Simulation summary

Lu2CaS4 (Fd-3m) by HSE06@PBE => computed direct band gap 3.714 eV
rock-salt CaS (Fm-3m) by GW (G₀W₀@PBE) => computed direct band gap 5.119 eV; vs expt.: smallest direct gap = 5.34 eV
TiSiO₄ (P6₃mc) by hybrid DFT (HSE06) => computed direct band gap 5.795 eV
CSiO₄ (Cmmm) by PBEsol+U => computed direct band gap 1.957 eV